Calculated properties

KI [Fm-3m], at 4 GPa / GW (G₀W₀@PBE) / computed smallest direct gap: 6.388 eV; vs measured: KI (B1 (NaCl-type), Fm-3m) at ambient pressure: band gap 6.2 eV
ZrO2 (zirconium oxide) [Pca21, no. 29], -0.5% (001) biaxial strain / DFT-PBEsol / computed smallest direct gap: 3.930 eV; vs measured: unstrained ZrO2 (monoclinic, P21/c): smallest direct gap 5.3 eV (electron energy loss spectroscopy)